First-principles data

| Formula | Space group | System | Theory | Remark | Result | observed |
|---|---|---|---|---|---|---|
| CsCdAuS2 | Cmme | - | DFT (LDA) | - | volume 26 Å³/atom | volume 27.93 Å³/atom (diffraction) |
| AlB2-type NbB2 | P6/mmm | - | BEEF-vdW | - | volume 9 Å³/atom | - |
| ZnIn2Te4 | I-4 | - | revPBE | - | lattice constant a 6.341 Å; lattice constant c 12.800 Å | a = 6.122, c = 12.24 Å (defect chalcopyrite, 298 K) |
| CuNb3O8 | P21/c | - | r2SCAN0 | - | theoretical band gap 2.9 eV | band gap 1.3 eV (300 K) |
| K2EuGeSe5 | P2_1/c | - | DFT-HSE06 | - | spin moment of Eu 6.93 μB | - |
| K2ZnSn2Se6 | P4/ncc | - | rev-vdW-DF2 | - | theoretical band gap 1.4 eV | K2ZnSn2Se6 (tetragonal): band gap 1.71 eV |
| 6H-B Ba3NiSb2O9 | - | - | PBE+D3 | of the electrons alone, at long wavelengths | refractive index 2.46; birefringence 0.0534 | - |
| zinc blende BP | - | - | MS2 | without LO-TO splitting | top optical phonon 847 cm-1 | highest zone-centre phonon 794 cm⁻¹ (zinc blende, 300 K, Raman scattering) |
| cubic ZrW2O8 | P2_13 | - | revPBE | - | isotropic shear modulus 30.9 GPa; isotropic Young's modulus 82.0 GPa; isotropic Poisson's ratio 0.328; elastic constant C11 127 GPa; elastic constant C12 55.8 GPa; elastic constant C13 55.8 GPa | C11 161.8 GPa (0 K, resonant ultrasound), C12 75.5 GPa (0 K, resonant ultrasound) |
| xenotime YPO4 | - | - | vdW-DF2 | without LO-TO splitting | top optical phonon 961 cm-1 | highest zone-centre phonon 1058 cm⁻¹ (Raman) |
| cubic CaF2 | - | - | r2SCAN-L | - | TO phonon at Γ 259 cm⁻¹ | zone-centre TO phonon 257 cm⁻¹ (fluorite) |
| LaRu4Sb12 | Im-3 | - | r2SCAN+D4 | - | volume 24 Å³/atom | - |
| Re2P | Pnma | - | vdW-DF2 | - | bulk modulus 229 GPa | bulk modulus 304 GPa (powder) |
| Lu2O3 | Ia-3 | - | DFT-r2SCAN | - | energy of formation -3.9 eV/atom | formation enthalpy -1878.2 kJ/mol (cubic, 298 K) |
| claudetite (As2O3) | P2_1/c | on the r2SCAN+rVV10 structure | DFT-HSE06 | - | theoretical least direct gap 5.23 eV | band gap 4.0 eV (monoclinic) |
| CsSCN | Pnma | - | vdW-DF-cx | - | bulk modulus 13 GPa | bulk modulus 13.2 GPa (adiabatic) |